Computed values

RbLi₂Br₃ (space group Cc) was studied in r²SCAN+rVV10, where its net magnetic moment μ equals 0.00 μ_B/atom. Within r²SCAN, K₂ZnSiTe₄ (space group C222) is found to have a formation energy from the elements of -0.68 eV atom⁻¹. In the lab, MoCl3 (C2/m) shows a formation enthalpy of -403.3 kJ/mol, or -1.045 eV/atom (α, 298.15 K). Within r²SCAN+U+rVV10, α-molybdenum trichloride is found to have a formation energy from the elements of -1.31 eV atom⁻¹. Nb₂Mo₃O₁₄ (space group Cm) was studied in r²SCAN, where its calculated Eg equals 0.89 eV. As measured, AgF2 (Pbca) has a volume of 13.59 Å³/atom (diffraction). silver difluoride (space group C2/c) was studied in r²SCAN, where its volume equals 15.4 Å³ per atom. Within PBEsol against the same mixture, Y2Pt3Si (space group P-1) (compare: mixture) is found to have a ΔE vs. competing-phase mixture (PBEsol) of 45 meV/atom. Zr2Ir2PbBi (space group P-4m2) was studied in r²SCAN, where its formation energy from the elements equals -0.66 eV atom⁻¹. tribromofluoromethane (space group Pnma) was studied in r²SCAN+D4, where its formation energy from the elements equals -0.31 eV atom⁻¹. Within LDA, Heusler Co₂NbAl (space group Fm3̄m) is found to have a volume of 12.4 Å³ per atom. Within r²SCAN, TbIrBi (space group P6₃mc) is found to have a bulk elastic modulus of 99 GPa. Measurements on HgGa2S4 (I-4) find a band gap of 2.84 eV. Within an optimally tuned hybrid with spin-orbit coupling, defect chalcopyrite mercury thiogallate (space group I4̄) is found to have a calculated Eg of 3.02 eV. BaMgI₄ (space group I4̄) was studied in G0W0 from r²SCAN (with r²SCAN's spin-orbit coupling added), where its calculated Eg^dir (G0W0+SOC) equals 5.00 eV and its lowest direct bandgap relative to the fundamental bandgap (one-shot GW with spin-orbit interaction) equals 0.00 eV. CaY₂C (space group P6₃/mmc) was studied in r²SCAN, where its calculated Eg equals 0.00 eV. ZrFeSi (space group Pnma) was studied in r²SCAN, where its volume equals 15.4 Å³ per atom. Experiment gives MgO2 (Pa-3) a cohesive energy of 303.6 kcal/mol (single crystal, atomization enthalpy at 298.15 K). pyrite-type magnesium peroxide was studied in diffusion Monte Carlo on cohesion (with LDA's fixed nodes), where its DMC cohesive energy equals 4.20 eV atom⁻¹. Mg₂OsH₄ (space group Cmcm) was studied in r²SCAN+rVV10, where its volume equals 10.0 Å³ per atom.